First-principles data

With r²SCAN, we obtain for hexagonal La3CuGeS7 (P6_3) a volume per atom of 22.9 Å³/atom. When it is measured, the volume is 22.41 Å³/atom (296 K, diffraction).
Calculations on AgGaTeSe (Pna21) with r2SCAN+rVV10 yield a volume per atom of 27.2 Å³/atom.